Simulation summary

Formula & Space group & System & measured & Functional & Remark & Result \\
\hline
ordered Sn$_{0.2}$Si$_{0.3}$Ge$_{0.5}$ & No. 8 & neutral V$_\text{Ge}$ center (site 2 of 3), 30-atom cell, from the pure elements & - & r2SCAN meta-GGA & - & ΔE$_{f}$ 2.43 eV \\
ferroelectric lithium niobate & No. 161 & - & optical gap = 3.68 eV (direct, stoichiometric composition) & GW (G0W0 from PBE) & - & calculated energy gap 5.01 eV \\
beta-gold monoselenide & No. 12 & - & a = 8.355, b = 3.663, c = 6.262 Å (X-ray diffraction, on the paper's own axes) & PBE+D3(BJ) & - & lattice parameter along the a axis 7.779 Å; unit cell dimension b 3.745 Å; unit-cell edge length c 6.488 Å \\
RuPt2Al3 & P2/m & - & - & DFT (PBEsol) & - & DOS within ~0.4 eV of E$_{F}$ 0.314 states/eV per atom \\
B2 W$_{0.5}$Mo$_{0.5}$ & - & - & - & DFT (PBEsol) & - & volume 15.5 A^3/atom \\
Ga$_{2}$CO & No. 156 & neutral V$_\text{Ga}$ center (next to 3 C and 1 O), 36-atom cell & - & DFT (PBEsol) & doubtful: the average over energy may be far from the value at the Fermi level itself, and can even change the other way & DOS within ~0.4 eV of E$_{F}$ 0.127 states/eV per atom \\
Nb$_{2}$Mo$_{3}$(110) surface & No. 139 & 4.5 Å film & - & PET-MAD-S 1.6 (machine-learned potential) & - & surface energy 2.62 J m-2 \\
ZrTiSi4 & F222 & neutral Ti-on-Zr antisite, 36-atom cell, from the pure elements & - & PET-OMat-S (machine-learned potential) & - & ΔE$_{f}$ -0.10 eV \\